## 4H-SiC, initial space group P63mc, form 2
PET-OMat-S (machine-learned potential) results
volume: 10 A^3/atom
measured: SiC (24-layer polytype, R3m): volume = 10.37 Å³/atom (diffraction)

## H2SeO4 (P212121)
r2SCAN+D3(BJ) results
volume: 11 A^3/atom
measured: volume = 11.54 Å³/atom (diffraction)

## SnSi7C8 (P3m1)
GFN1-xTB (tight binding) results
direction-averaged hole mass mh (harmonic mean): 1.262 m₀

## InAlAsP (Pmm2)
GW (G₀W₀@PBE) results
calculated electronic band gap: 1.5 eV

## Sn2ZrSe6, isolated sheet
HSE06@PBE results
calculated minimum direct energy gap: 1.659 eV

## CeTi2Ga2Sb (P4mm)
PBE results
volume: 22 A^3/atom

## Hf2V2GeSi (P4mm)
LDA results
electronic DOS in a window of about ±0.2 eV centered on the Fermi energy: 0.435 states/eV per atom

## Be4Se3S (P-43m), biaxial ε∥ = -1%, (111) plane
GW (G₀W₀@PBE) results
calculated electronic band gap: 3.6 eV

## LaScB2O6 (R-3), uniaxial [11-20] strain of +1.5%
r2SCAN results
strain energy: 1.275 meV per atom
σ (uniaxial, tension positive): 2.471 GPa

## AgCu2In (P4/mmm)
LDA results
volume: 15 A^3/atom

## BaPbSn2O6 (P4/mmm), uniaxial [110] strain of -1.6%
r2SCAN+rVV10 results
calculated minimum direct energy gap: 2.776 eV

## Pb2CuTeO6 (I4/m), biaxially strained by +2% in the (001) plane, cell otherwise fixed
PBEsol results
net magnetic moment μ: 0.1 Bohr magnetons per atom

## Cd6SeTe5 (P2/m)
PET-OMAD-S (machine-learned potential) results
bulk modulus B0: 55 GPa

## AcN (P63mc), biaxial ε∥ = -0.75%, (0001) plane
PBEsol results
electronic DOS in a window of about ±0.2 eV centered on the Fermi energy: 0.077 states/eV per atom

## CsRbH2 (R-3m)
PBE results
calculated minimum direct energy gap: 2.543 eV

## Mn2NiAuSb2 (R3m), biaxial ε∥ = -0.5%, (0001) plane
PBE results
net magnetic moment μ: 1.5 Bohr magnetons per atom